Ga1 Sn1 V6 (Pm-3), spin polarization neglected by DFT (LDA) → density of states within about 0.2 eV of the Fermi energy 1.779 states/eV per atom
Al1 B1 Ga1 N3 (P3m1) by DFT (r2SCAN) → average electron effective mass 0.40 m_e
Al1 Cu2 O4 Sc1 (P-3m1) by PBE+U+D3(BJ)-ATM → elastic-constant Debye temperature T<sub>D</sub> 487.6 K
Pb2 S1 Se1 (R-3m) by WC → cell volume per atom 28 Å³ per atom
4H-Ge, biaxially strained by +2.4% in the (0001) plane, cell otherwise fixed by RPBE → E<sub>strained</sub> − E<sub>unstrained</sub> 11.14 meV atom⁻¹, direction-averaged in-plane stress σ<sub>ip</sub> (positive for tension) 3.090 GPa
Ga1 In3 Se4 (P3m1), ε<sub>biax</sub> = -1% in the (0001) plane by PET-OMAD-S+D3(BJ) (machine-learned potential) → E<sub>strained</sub> − E<sub>unstrained</sub> 1.520 meV atom⁻¹, direction-averaged in-plane stress σ<sub>ip</sub> (positive for tension) -0.941 GPa
Ba2Cd2BiAsF2 (P4mm), -0.5% biaxial strain in the (001) plane by DFT-PBE → average electron effective mass 0.21 m_e
Ge1 O3 Sn1 (Amm2) by GW (G₀W₀@PBE) → calculated bandgap energy 2.6 eV
cubic BaFeO<sub>3</sub>, magnetic ordering: ferromagnetic by WC → density of states within about 0.4 eV of the Fermi energy 0.269 states/eV per atom, spin polarisation in the vicinity of the Fermi level -19.54 %, largest atomic spin magnetic moment 2.882 μ_B
Ge4 S2 Se1 Te1 (I-4m2), under 2 GPa by MACE-MPA-0 (machine-learned potential) → cell volume per atom 22 Å³ per atom
Bi1 Cl2 Cu1 S1 (Cmcm), -1% uniaxial deformation along [010] by MACE-MPA-0 (machine-learned potential) (remark: without LO-TO splitting) → highest Γ-point phonon frequency 328 cm⁻¹
ZrTiO4 (Pmma), -3% biaxial strain in the (001) plane by AM05 → calculated bandgap energy 2.3 eV [expt.: unstrained ZrTiO4 (alloy, Pbcn): band gap = 3.65 eV (diffuse reflectance at room temperature)]